AlAs2B (R3m), -1.5% uniaxial strain along [0001] / LDA / strain energy Es: 2.758 meV per atom / uniaxial stress (+ tensile, − compressive): -3.299 GPa
FeSi-type MnSi, +3% biaxial strain in the (111) plane / PBE / DOS near EF (about ±0.2 eV): 0.687 states/eV per atom / spin polarization around the Fermi energy: -46.03 % / highest spin moment of any atom: 1.075 Bohr magnetons / strain energy Es: 26.54 meV per atom / average in-plane stress (tensile positive): 11.65 GPa; vs observed: unstrained MnSi (cubic B20, P213): ordered moment 0.4 μB (for Mn, helimagnetic ordered state)
NaBiO2 (R-3m), +4.5% biaxial strain in the (10-10) plane / GLLB-SC / calculated Eg (direct): 3.195 eV
gallium aluminum arsenide (Ga2AlAs3) (Imm2), +1% biaxial strain in the (001) plane / revPBE / average electron effective mass: 0.06 m0
alpha-quartz SiO2 (P3221), +0.5% biaxial strain in the (0001) plane / PBE / mean atomic volume: 12.7 A^3/atom; vs observed: unstrained SiO2 (P3121): volume 12.58 Å³/atom (diffraction)
CdMnSSe (Cm) / SevenNet-0 (machine-learned potential) / Voigt–Reuss–Hill shear modulus: 11.75 GPa / Young's modulus E in the Hill approximation: 32.59 GPa / isotropic Poisson ratio (VRH): 0.387 / polycrystalline longitudinal sound velocity: 3.791 km s⁻¹ / polycrystalline shear wave velocity: 1.626 km s⁻¹ / θD from the mean sound velocity: 184.6 K
hexagonal SeZn / PBE (remark: without LO-TO splitting) / highest phonon wavenumber at q = 0 (without LO–TO splitting): 201 1/cm; vs observed: SeZn (zinc blende, F-43m): highest zone-centre phonon 205 cm⁻¹ (powder, 300 K, Raman scattering)
Al2SSe (P-3m1), on the lattice of Ga2SeS / PBE / calculated energy gap: 1.02 eV
sodium iron oxide (Na2FeO4) (Cmcm) / PBE / maximum distance from Fe to its first-shell neighbors: 1.666 Å
thorium silicide (ThSi) (P63/mmc), -1.5% uniaxial strain along [0001] / PBEsol / DOS near EF (about ±0.2 eV): 0.439 states/eV per atom / average electron speed at the Fermi level: 2.847 10⁵ m/s / strain energy Es: 4.221 meV per atom / uniaxial stress (+ tensile, − compressive): -2.748 GPa
gallium aluminum sulfide (GaAl3S6) (R-3) / SevenNet-l3i5 (machine-learned potential) / Voigt–Reuss–Hill shear modulus: 34.18 GPa / Young's modulus E in the Hill approximation: 88.23 GPa / elastic stiffness constant C11: 146.2 GPa / elastic stiffness constant C12: 54.75 GPa / elastic stiffness constant C13: 31.73 GPa / elastic stiffness constant C33: 113.9 GPa
Ag-Cu-Al compound AgCu11Al4 (P-4m2), +1.5% biaxial strain in the (001) plane / PBE / mean atomic volume: 13.1 A^3/atom
MoS3SeW, free-standing 2D crystal, +1.6% uniaxial strain in its plane, at right angles to a shortest lattice vector / GFN1-xTB (tight binding) / average electron effective mass: 0.51 m0
WMo2 (P-3m1), -1.2% uniaxial strain along [0001] / PET-OMAD-S (machine-learned potential) / mean atomic volume: 15.4 A^3/atom
C2GeSi3 (Cm), at 9 GPa / GFN1-xTB (tight binding) / mean atomic volume: 13.3 A^3/atom
CuPt-type AlInP2 / PW91 / average electron effective mass: 0.32 m0